La1 Na1 S2 in R-3m, No. 166
functional: HSEsol
V/N: 24.9 Å³ per atom

Cu1 Sn3 Ti5 in P63/mcm, No. 193
functional: r2SCAN meta-GGA
total magnetic moment per atom: 0.26 μB/atom

Sr3Zn2Ge2 in Immm
functional: r2SCAN meta-GGA
ΔEf: -0.46 eV per atom

Mg1 O7 S2 in P21, No. 4
functional: GGA-PBE
ρ_calc: 2.34 g/cm³
signed distance to the hull of all other phases (positive above): -68 meV atom⁻¹
cohesive energy: 4.58 eV per atom

As1 Fe1 N1 Th1 in P4/nmm, No. 129
functional: r2SCAN meta-GGA
ρ_calc: 8.63 g/cm³
signed distance to the hull of all other phases (positive above): -95 meV atom⁻¹
cohesive energy: 5.82 eV per atom

Cu2 O4 Pb1 Sr1 in I4mm, No. 107
functional: r2SCAN meta-GGA
degree of spin polarisation of a current flowing in the best direction: 7 %
maximal altermagnetic spin-splitting energy: 0.17 eV
average altermagnetic spin splitting: 0.046 eV
energy gain of the most stable altermagnetic configuration over the lowest non-altermagnetic one: 1.1 meV per magnetic atom

Ni2P in P-62m
functional: PBEsol+DMFT at 600 K with a fixed double counting, paramagnetic
paramagnetic DMFT band gap: 0.0 eV
m*/m_band (DMFT): 1.3
DMFT electronic specific heat coefficient per formula unit: 5.4 mJ/(mol K²)
largest single-axis instantaneous local moment from dynamical mean-field theory: 1.00 Bohr magnetons
largest PM-state long-lived site magnetic moment along one axis calculated with DMFT: 0.1 Bohr magnetons
measured: band gap = 0 eV (metallic, no gap)

ordered Ta1.5Nb0.5Ni in F222, No. 22
functional: r2SCAN meta-GGA
total magnetic moment per atom: 0.00 μB/atom

K2 Na1 Sb1 in P6/mmm, No. 191
functional: GGA-PBE
V/N: 51.4 Å³ per atom

Li4 Mn3 O7 in P1, No. 1
functional: r2SCAN meta-GGA
ρ_calc: 4.22 g/cm³
signed distance to the hull of all other phases (positive above): 31 meV atom⁻¹
cohesive energy: 4.75 eV per atom

Cl1 Dy1 S1 in R-3m, No. 166
functional: GGA-PBE
ρ_calc: 4.39 g/cm³
signed distance to the hull of all other phases (positive above): 109 meV atom⁻¹

F6 Mo1 Na1 Tl2 in Fm-3m, No. 225
functional: r²SCAN+U
ρ_calc: 6.67 g/cm³
signed distance to the hull of all other phases (positive above): -43 meV atom⁻¹
measured: density = 6.45 g/cm³ (elpasolite, powder)

N1 Rh1 Ti3 in Cmcm, No. 63
functional: GGA-PBEsol
V/N: 13.1 Å³ per atom

Ga2 I1 La2 in P63/mmc, No. 194
functional: GGA-PBE
ρ_calc: 6.33 g/cm³
signed distance to the hull of all other phases (positive above): -16 meV atom⁻¹
cohesive energy: 3.94 eV per atom
electronic density of states at the Fermi level N(EF): 0.43 per eV per atom

As1 Be1 Na1 in P63/mmc, No. 194
functional: r²SCAN, on the structure from HSEsol, of the electrons alone, at long wavelengths
r2SCAN refractive index: 2.659
r²SCAN-calculated refractive index anisotropy Δn: 0.416

Ba1 Cu1 Fe1 H6 in F-43m, No. 216
functional: r2SCAN meta-GGA
calculated band gap: 0.00 eV

Al1 Mn3 Ni4 in P4/mmm, No. 123
functional: r2SCAN meta-GGA
V/N: 12.2 Å³ per atom

Br1 K2 N3 in P4/mbm, No. 127
functional: HSE06 hybrid DFT
calculated min. direct gap: 5.06 eV

Ca5Pd9B2Bi2 in P-6m2
functional: r2SCAN meta-GGA
ρ_calc: 7.86 g/cm³
signed distance to the hull of all other phases (positive above): 69 meV atom⁻¹
cohesive energy: 4.25 eV per atom
electronic density of states at the Fermi level N(EF): 0.08 per eV per atom

Al5C3N in P63mc
functional: HSE06 hybrid DFT
calculated band gap: 1.62 eV
measured: Al5C3N (alloy, P63/mmc): band gap = 2.2 eV

Li2 Mn3 S4 in I-42m, No. 121
functional: r2SCAN meta-GGA
V/N: 20.1 Å³ per atom

C2 Mn1 N2 Os1 in R-3m, No. 166
functional: r2SCAN meta-GGA
ΔEf: 0.20 eV per atom

Zr4FeNi in I422
functional: r2SCAN meta-GGA
bulk modulus B0: 104 GPa

Be1 O6 Si2 Zn1 in C222, No. 21
functional: HSE06 hybrid DFT
calculated min. direct gap: 6.48 eV

Sr2Ni3 in P-3m1
functional: r2SCAN meta-GGA
max. atomic moment: 0.42 Bohr magnetons
saturation magnetic polarisation Js: 0.06 T
spin polarization ratio at the Fermi energy (absolute value): 35 %
E(lowest non-FM order) − E(FM): 3.3 meV per magnetic atom

Br2 Mn2 O1 in Fddd, No. 70
functional: r2SCAN meta-GGA
ρ_calc: 4.81 g/cm³
cohesive energy: 3.81 eV per atom

Cd1 O3 Te1 in Pnma, No. 62
functional: r²SCAN+rVV10
ΔEf: -1.28 eV per atom
measured: Cd1 O3 Te1 (amorphous): formation enthalpy = -618 kJ/mol, or -1.28 eV/atom

Ir2 Ni1 Si2 Y1 in Imma, No. 74
functional: r2SCAN meta-GGA
rigidity modulus: 103 GPa
E-modulus: 265 GPa

Li8 Ni19 O27 in R3m, No. 160
functional: r²SCAN+U
ρ_calc: 5.63 g/cm³
signed distance to the hull of all other phases (positive above): 72 meV atom⁻¹
electronic density of states at the Fermi level N(EF): 0.32 per eV per atom

double perovskite Ba2LuBiO6
functional: r²SCANh
calculated band gap: 3.36 eV

B2 Be3 Pd1 in Imm2, No. 44
functional: r2SCAN meta-GGA
ΔEf: 0.08 eV per atom

Au1 Hg1 I1 S1 in P21/m, No. 11
functional: r²SCAN+D4
ρ_calc: 7.72 g/cm³